Computed values

TiNbAl<sub>6</sub> (C2/m), neutral aluminum monovacancy (V<sub>Al</sub>) (next to 8 Al, 1 Nb and 3 Ti), 24-atom cell | SCAN | density of states within about 0.4 eV of the Fermi level 0.465 states/eV per atom
ordered Hf<sub>0.6</sub>Zr<sub>0.4</sub>N (R-3m), oxygen atom occupying a nitrogen lattice site (O<sub>N</sub>) (site 1 of 3), 6.67% O | LDA | density of states within about 0.4 eV of the Fermi level 0.323 states/eV per atom
LaIn<sub>6</sub> (P4/nbm) | PBEsol | density of states within about 0.4 eV of the Fermi level 0.275 states/eV per atom
CoV<sub>2</sub>O<sub>4</sub> (Fd-3m), neutral lithium in an interstitial position (Li<sub>i</sub>), 28-atom cell | r²SCAN | density of states within about 0.4 eV of the Fermi level 0.496 states/eV per atom | spin polarisation near the Fermi level 56.92 % | largest spin moment on one atom 2.374 μB
LiMnAs (P4/nmm) | PBEsol | density of states within about 0.4 eV of the Fermi level 0.208 states/eV per atom | largest spin moment on one atom 3.434 μB [lab value: ordered moment 3.72 μB (for Mn, at 1.6 K, by neutron diffraction, on a powder)]
Ni3Ti-type HfPt<sub>3</sub>, yttrium atom occupying a hafnium lattice site (Y<sub>Hf</sub>) (site 1 of 2), 1 in 8 | r²SCAN | density of states within about 0.4 eV of the Fermi level 0.337 states/eV per atom
CrCo<sub>3</sub>Si<sub>4</sub> (R3) | r²SCAN | density of states within about 0.4 eV of the Fermi level 0.490 states/eV per atom | spin polarisation near the Fermi level -36.32 % | largest spin moment on one atom 1.075 μB
SnGe<sub>6</sub>C (P3m1), indium atom occupying a tin lattice site (In<sub>Sn</sub>), 1 in 4 | PBE (remark: doubtful) | density of states within about 0.4 eV of the Fermi level 0.091 states/eV per atom
Nb<sub>2</sub>C (P-3m1), sulfur atom occupying a carbon lattice site (S<sub>C</sub>), 11.1% S | PBEsol | density of states within about 0.4 eV of the Fermi level 0.499 states/eV per atom
C15 ScIr<sub>2</sub>, neutral antisite iridium on the scandium sublattice (Ir<sub>Sc</sub>), 24-atom cell | PBE | density of states within about 0.4 eV of the Fermi level 0.861 states/eV per atom
YNi2Si2 (I4/mmm) | LDA | density of states within about 0.4 eV of the Fermi level 0.589 states/eV per atom
B2 CoAl (Pm-3m), neutral aluminum monovacancy (V<sub>Al</sub>), 32-atom cell | PBE | density of states within about 0.4 eV of the Fermi level 0.408 states/eV per atom
Pt<sub>3</sub>CoSi<sub>4</sub> (Cmc2<sub>1</sub>) | PBEsol | density of states within about 0.4 eV of the Fermi level 0.249 states/eV per atom
Be<sub>2</sub>GaTi<sub>3</sub> (P-3m1), neutral antisite gallium on the beryllium sublattice (Ga<sub>Be</sub>), 36-atom cell | r²SCAN | density of states within about 0.4 eV of the Fermi level 0.661 states/eV per atom
Ti<sub>2</sub>CN (R-3m), phosphorus atom occupying a carbon lattice site (P<sub>C</sub>), 1 in 7 | PBEsol | density of states within about 0.4 eV of the Fermi level 0.330 states/eV per atom
CsCl-type RuSi (Pm-3m), germanium atom occupying a silicon lattice site (Ge<sub>Si</sub>), 1 in 16 | PBEsol | density of states within about 0.4 eV of the Fermi level 0.154 states/eV per atom
CdSnTe<sub>3</sub> (R3m), vanadium atom occupying a tin lattice site, 1 in 7 | r²SCAN | density of states within about 0.4 eV of the Fermi level 0.538 states/eV per atom | spin polarisation near the Fermi level -0.69 % | net spin moment of the cell 2.171 μB | largest spin moment on one atom 1.974 μB
Si<sub>2</sub>GeC (Cm) | PBEsol | density of states within about 0.4 eV of the Fermi level 0.149 states/eV per atom | energy of mixing from SiGe and SiC in the P63mc structure 401.1 meV/atom
NbW<sub>3</sub>S<sub>4</sub>Se<sub>4</sub> (Cm) | LDA | density of states within about 0.4 eV of the Fermi level 0.350 states/eV per atom
Y<sub>2</sub>CoGa<sub>8</sub> (P4/mmm), indium atom occupying a gallium lattice site (In<sub>Ga</sub>) (site 3 of 3), 12.5% In | PBEsol | density of states within about 0.4 eV of the Fermi level 0.338 states/eV per atom
CuSn<sub>3</sub>O<sub>4</sub> (P4mm), antimony atom occupying a tin lattice site (Sb<sub>Sn</sub>) (site 1 of 3), 1 in 12 | vdW-DF | density of states within about 0.4 eV of the Fermi level 0.123 states/eV per atom
h-TiAl<sub>2</sub>, neutral titanium monovacancy (V<sub>Ti</sub>), 36-atom cell | LAK | density of states within about 0.4 eV of the Fermi level 0.457 states/eV per atom
Zr<sub>2</sub>CN (R-3m), phosphorus atom occupying a nitrogen lattice site (P<sub>N</sub>), 1 in 7 | PBEsol | density of states within about 0.4 eV of the Fermi level 0.261 states/eV per atom
CSi<sub>7</sub> (P-4m2), magnesium atom occupying a silicon lattice site (Mg<sub>Si</sub>) (site 2 of 4), 1 in 28 | PW91 (remark: doubtful) | density of states within about 0.4 eV of the Fermi level 0.133 states/eV per atom
ZrTaCN (P3m1), neutral tantalum monovacancy (V<sub>Ta</sub>), 36-atom cell | PBE | density of states within about 0.4 eV of the Fermi level 0.276 states/eV per atom
orthorhombic OsB<sub>2</sub>, molybdenum atom occupying an osmium lattice site (Mo<sub>Os</sub>), 1 in 8 | r²SCAN | density of states within about 0.4 eV of the Fermi level 0.182 states/eV per atom
W<sub>7</sub>Ta (P-4m2) | PBEsol | density of states within about 0.4 eV of the Fermi level 0.472 states/eV per atom
MgMn<sub>6</sub>Sn<sub>3</sub>Ge<sub>3</sub> (P-6m2) | r²SCAN | density of states within about 0.4 eV of the Fermi level 0.488 states/eV per atom | spin polarisation near the Fermi level 0.01 % | largest spin moment on one atom 2.850 μB
SnMg2PCl3 (#123), Si_P defect, 1 in 4 | LDA | density of states within about 0.4 eV of the Fermi level 0.100 states/eV per atom
NiCu<sub>3</sub> (Cmmm) | PBEsol | density of states within about 0.4 eV of the Fermi level 0.549 states/eV per atom
TaW<sub>2</sub>MoS<sub>8</sub> (Pmm2), niobium atom occupying a tungsten lattice site (Nb<sub>W</sub>) (site 1 of 2), 25% Nb | GFN1-xTB (tight binding) | density of states within about 0.4 eV of the Fermi level 0.456 states/eV per atom
ordered Si<sub>0.5</sub>Sn<sub>0.5</sub> (P3m1), cobalt atom occupying a silicon lattice site (Co<sub>Si</sub>) (next to 1 Si and 3 Sn), 1 in 12 | WC | density of states within about 0.4 eV of the Fermi level 0.311 states/eV per atom